{"compound": "MgZnSe2", "space_group": "P-4m2", "system": "at 6 GPa", "method": "PBEsol+D3(BJ)", "volume [Å³ per atom]": 21.6}
{"compound": "hexagonal Ca2HgCuP2", "space_group": "P-6m2", "method": "DFT-LDA", "remark": "without LO-TO splitting", "top optical phonon [cm⁻¹]": 365}
{"compound": "tetragonal Sc3Ni2Zn", "space_group": "P4/mmm", "system": "+1.2% (100) biaxial strain", "method": "r²SCAN", "remark": "without LO-TO splitting", "top optical phonon [cm⁻¹]": 264}
{"compound": "tetragonal Co2HfSi2", "space_group": "I4/mmm", "system": "(100) in-plane biaxial strain of +1.5%, no out-of-plane cell relaxation", "method": "CHGNet 0.3.0 (machine-learned potential)", "lowest optical phonon at the zone centre (negative if imaginary) [cm⁻¹]": 44.66}
{"compound": "trigonal ScZn2", "space_group": "P-3m1", "method": "PET-OMAD-S (machine-learned potential)", "elastic constant C44 [GPa]": 30.52, "Poisson's ratio (Hill average)": 0.316, "longitudinal speed of sound in a polycrystal [km/s]": 4.628, "transverse speed of sound in a polycrystal [km/s]": 2.401, "elastic Debye temperature [K]": 315.3}
{"compound": "Ti2HgI3Br", "space_group": "Cm", "method": "GGA-PBEsol", "highest zone-centre vibration of the computed cell [cm⁻¹]": 292.7, "energy of mixing from Ti2HgBr4 and Ti2HgI4 in the C2/m structure [meV/atom]": 12.77}
{"compound": "tetragonal ordered Cd0.25Zn0.75O", "space_group": "P-4m2", "system": "ε_[001] = -0.5%, uniaxial", "method": "r²SCAN", "energy relative to the unstrained cell [meV/atom]": 0.047, "uniaxial stress, positive in tension [GPa]": -0.235}
{"compound": "TiCuAl5", "space_group": "P4/mmm", "method": "PET-OMat-S (machine-learned potential)", "elastic constant C44 [GPa]": 47.33, "Poisson's ratio (Hill average)": 0.302, "longitudinal speed of sound in a polycrystal [km/s]": 6.446, "transverse speed of sound in a polycrystal [km/s]": 3.435, "elastic Debye temperature [K]": 453.4}
{"compound": "orthorhombic Hf2P2TeSe", "space_group": "Imm2", "method": "BEEF-vdW", "lowest optical phonon at the zone centre (negative if imaginary) [cm⁻¹]": 98.29}
{"compound": "HfSnO4", "space_group": "I-4m2", "method": "r²SCAN", "energy of formation [eV per atom]": -2.76}
{"compound": "tetragonal SrW2Si2C", "space_group": "P4/mmm", "method": "LAK", "volume [Å³ per atom]": 16.8}
{"compound": "Cd4HgTe5", "space_group": "R3m", "system": "at 8 GPa", "method": "DD-RSH-CAM", "computed band gap [eV]": 1.67, "observed": "Cd4HgTe5 (alloy, F-43m) at ambient pressure: band gap = 1.05 eV (300 K, optical transmission)"}